{"formula": "hexagonal WVTi₃Si₃", "sg": "P6₃22, #182", "xc": "PET-MAD-S 1.6 (machine-learned potential)", "transverse speed of sound in a polycrystal [km/s]": 4.016, "elastic Debye temperature [K]": 541.3}
{"formula": "trigonal ZnSnSSe", "sg": "P3m1, #156", "xc": "DFT (PBE)", "density [g/cm³]": 4.181, "mean distance to the nearest neighbour [Å]": 2.524, "mean distance from Sn to its 4 nearest neighbours [Å]": 3.041}
{"formula": "MnP-type NiSi", "sg": "Pnma, #62", "expt.": "a = 5.15, b = 3.35, c = 5.6 Å (powder, X-ray diffraction, on the paper's own axes), density 5.86 g/cm³ (B31 (MnP type))", "xc": "DFT (PBE)", "lattice constant a [Å]": 5.197, "lattice constant b [Å]": 3.341, "lattice constant c [Å]": 5.631, "density [g/cm³]": 5.896, "mean distance to the nearest neighbour [Å]": 2.288, "shortest distance between two atoms [Å]": 2.288}
{"formula": "trigonal Bi₂Pb₂Te₅", "sg": "P-3m1, #164", "case": "indium at the lead position, 1-in-8 replacement", "xc": "rev-vdW-DF2", "calculated gap between filled and empty levels [eV]": 0.000}
{"formula": "cubic ordered Hf₀.₇₅Zr₀.₂₅N", "sg": "Pm-3m, #221", "xc": "PET-OMAD-S (machine-learned potential)", "transverse speed of sound in a polycrystal [km/s]": 3.534, "elastic Debye temperature [K]": 518.3}
{"formula": "rhombohedral HfSnO₃", "sg": "R-3, #148", "case": "2D sheet, 1L", "xc": "r²SCAN+rVV10", "mean distance to the nearest neighbour [Å]": 2.088, "height between the outermost atoms [Å]": 4.418, "lattice constant a [Å]": 5.357}
{"formula": "rock salt LaSb(0 0 1) surface", "sg": "Fm-3m, #225", "case": "13.1 Å thick layer", "xc": "r²SCAN+D4", "surface energy [J/m2]": 0.62}
{"formula": "lautite (CuAsS)", "case": "(0 1 0)-oriented surface, 5.7 Å thick layer", "xc": "r2SCAN meta-GGA", "electron affinity [eV]": 4.00}
{"formula": "W2Se3S", "sg": "Cm", "case": "sheet, 2 layers", "xc": "HSE06@PBE", "calculated band gap [eV]": 1.84}
{"formula": "monoclinic Bi₂RbCsF₈", "sg": "P2/m, #10", "xc": "DFT (PBEsol)", "density [g/cm³]": 5.778, "mean distance to the nearest neighbour [Å]": 2.404, "lattice constant a [Å]": 7.244, "lattice constant b [Å]": 4.174, "lattice constant c [Å]": 7.876, "β of the conventional cell [°]": 107.9}
{"formula": "orthorhombic Ag₂O₃", "sg": "Fdd2, #43", "case": "neutral missing oxygen atom (2-fold site), 30 atoms/cell", "xc": "DFT-LDA", "calculated widest gap near the Fermi level [eV]": 0.288, "calculated gap between filled and empty levels [eV]": 0.288}
{"formula": "GeSn5N8", "sg": "Pm", "xc": "HSE06 hybrid DFT", "calculated band gap [eV]": 1.31}
{"formula": "tetragonal ordered Sn₀.₅Ge₀.₅", "sg": "I-4m2, #119", "xc": "optB86b-vdW", "remark": "doubtful: it includes the strain energy of another functional's geometry", "energy of formation [eV/atom]": 0.07}
{"formula": "monoclinic BaN₂", "sg": "C2/c, #15", "expt.": "a = 7.161, b = 4.378, c = 7.219 Å (298 K, powder X-ray diffraction, on the paper's own axes)", "xc": "r2SCAN meta-GGA", "lattice constant a [Å]": 7.135, "lattice constant b [Å]": 4.405, "lattice constant c [Å]": 7.275, "β of the conventional cell [°]": 104.8}
{"formula": "orthorhombic ordered Hf₀.₆Zr₀.₄N", "sg": "Immm, #71", "case": "neutral missing nitrogen atom (site 2 of 3), 30 atoms per supercell, pure elements as reference", "xc": "r2SCAN meta-GGA", "remark": "doubtful: it includes the strain energy of another functional's geometry", "defect formation energy [eV]": 3.64}
{"formula": "KCuH3", "sg": "I4/mcm", "case": "Y substituting for K, 1 in 8", "xc": "PET-OMat-S (machine-learned potential)", "substitution energy [eV]": -2.18}